DFT results

Compound & Space group & Case & observed & Theory & Remark & Result \\
\hline
Al$_3$As$_4$B & Amm2, orthorhombic & - & - & DFT (PBEsol) & - & V/N 20.5 Å³ per atom \\
FeGa$_2$Li$_3$S$_6$ & - & isolated sheet & - & HSE06 hybrid DFT & not the ground state & net magnetic moment μ 0.42 μB per atom \\
Ba2TiSnO6 & Fm-3m & - & - & DFT (PBEsol) & - & length of lattice vector a 8.103 Å; ρ$_{calc}$ 6.707 g/cm3; mean distance to the closest neighbouring atom 2.164 Å \\
YPb2Mn3O8 & P4/mmm & - & - & PBE+U & - & highest spin moment of any atom 4.110 Bohr magnetons \\
fluorite-type cobalt disilicide & - & +1% biaxial strain in the (001) plane & unstrained CoSi2 (Fm-3m): density = 4.9 g/cm³ (300 K) & DFT (PBEsol) & - & ρ$_{calc}$ 5.018 g/cm3; mean distance to the closest neighbouring atom 2.313 Å; shortest Co–X distance (X in the first shell) 2.313 Å; distance from cobalt to the furthest atom in its first coordination sphere 2.313 Å; (001) out-of-plane strain -1.148 % \\
NbSi$_4$V & C2/m, monoclinic & - & - & r2SCAN meta-GGA & - & V/N 13.6 Å³ per atom \\
ZrTiS4 & P-3m1 & +3% biaxial strain in the (0001) plane & - & SevenNet-0+D3(BJ) (machine-learned potential) & - & strain energy E$_s$ 16.25 meV/atom; average in-plane normal stress (+ tensile, − compressive) 4.245 GPa \\
GeSiO4 & Cmmm & +0.75% biaxial strain in the (001) plane & - & DFT (PBE) & - & wavenumber of the lowest-lying optical phonon at the Brillouin zone centre (negative if imaginary) 182.1 1/cm \\
ordered CdS$_{0.5}$Te$_{0.5}$ & P3m1, trigonal & - & - & r2SCAN meta-GGA & - & V/N 30.2 Å³ per atom \\
Ag2LiScCl6 & Fm-3m & at 6 GPa & - & DFT (PBE) & - & V/N 20.6 Å³ per atom \\
Sr2PbO4-type cadmium orthostannate & - & - & - & mBJ & - & calculated direct gap E$_g$,dir 2.380 eV \\
ReTe$_2$ (rhenium ditelluride) & - & isolated sheet, on the lattice of WTe2 & - & DFT (PBEsol) & - & density of electronic states g(E) within roughly 0.2 eV on either side of the Fermi level 0.810 states/eV per atom; spin polarisation near the Fermi level 61.36 %; highest spin moment of any atom 0.831 Bohr magnetons \\
Co$_2$F$_9$FeK$_3$ & P6$_3$/mmc, hexagonal & - & - & r2SCAN meta-GGA & - & highest spin moment of any atom 3.910 Bohr magnetons \\
CoMnS & F$\bar{4}$3m, cubic & - & - & DFT-LDA & - & V/N 12.4 Å³ per atom \\
CuO (copper(II) oxide) & P4$_2$/mmc, tetragonal & +2% uniaxial strain along [100] & unstrained CuO (C2/c): volume = 10.13 Å³/atom (diffraction) & DFT (PBE) & - & V/N 11.4 Å³ per atom \\
wurtzite zinc telluride & P6$_3$mc, hexagonal & - & - & DFT (PBE) & - & wavenumber of the lowest-lying optical phonon at the Brillouin zone centre (negative if imaginary) 43.15 1/cm \\
Fe$_2$O$_3$ (iron sesquioxide) & R$\bar{3}$c, rhombohedral & - & Fe2O3 (α, corundum, R-3c): ordered moment = 5 μB (for Fe, approximate, neutron diffraction) & WC & - & density of electronic states g(E) within roughly 0.2 eV on either side of the Fermi level 0.772 states/eV per atom; spin polarisation near the Fermi level -99.52 %; highest spin moment of any atom 0.906 Bohr magnetons \\
CuF$_4$Tl & R$\bar{3}$m, rhombohedral & - & - & LDA (VWN) & - & density of electronic states g(E) within roughly 0.2 eV on either side of the Fermi level 0.770 states/eV per atom; highest spin moment of any atom 0.000 Bohr magnetons \\
ScSbSTe2 & R3m & - & - & PBE+D3(BJ) & - & wavenumber of the lowest-lying optical phonon at the Brillouin zone centre (negative if imaginary) 60.52 1/cm \\
ordered InP$_{0.875}$As$_{0.125}$ & Cm, monoclinic & -1% biaxial strain in the (010) plane & - & r2SCAN meta-GGA & - & V/N 25.7 Å³ per atom \\
AuCuSn$_2$ & P$\bar{3}$m1, trigonal & -1.6% biaxial strain in the (0001) plane & - & PET-MAD-S 1.6 (machine-learned potential) & - & V/N 20.3 Å³ per atom \\
AgInOS & P3m1, trigonal & - & - & DFT (PBE) & doubtful & average electron speed at the Fermi level 2.852 10⁵ m/s \\
Ru2CTe & Pmn21 & -1.6% biaxial strain in the (001) plane & - & PET-OMAD-S (machine-learned potential) & - & V/N 15.1 Å³ per atom \\
SnGeSi2O8 & Cmm2 & -2% uniaxial strain along [100] & - & rigid-ion Morse (force field) & - & V/N 9.4 Å³ per atom \\